{"formula": "yellow HgI2", "sg": "Cmc21, no. 36", "case": "pressurized to 0.5 GPa", "xc": "rVV10", "atomic volume [Å^3/atom]": 38, "observed": "HgI2 (Cmc21) at ambient pressure: volume = 40.75 Å³/atom (diffraction)"}
{"formula": "MoCo4Al3", "sg": "P4/mmm", "xc": "PBEsol", "atomic volume [Å^3/atom]": 12}
{"formula": "TeN2", "sg": "Fd-3m, no. 227", "xc": "PBEsol", "atomic volume [Å^3/atom]": 28}
{"formula": "YCu5As", "sg": "P4/mmm, no. 123", "xc": "r²SCAN", "atomic volume [Å^3/atom]": 16}
{"formula": "RhPt2Zn3", "sg": "P4/mmm, no. 123", "xc": "MACE-MPA-0 (machine-learned potential)", "atomic volume [Å^3/atom]": 14}
{"formula": "Al3BN2P2", "sg": "P-4m2, no. 115", "case": "+1.6% biaxial strain parallel to (001)", "xc": "r²SCAN", "atomic volume [Å^3/atom]": 13}
{"formula": "Ta5V", "sg": "P4/mmm", "case": "+1.5% uniaxial strain along [110]", "xc": "PET-OMat-S (machine-learned potential)", "atomic volume [Å^3/atom]": 18}
{"formula": "Li7O2Cl3", "sg": "I4/mmm, no. 139", "xc": "r²SCAN", "atomic volume [Å^3/atom]": 12}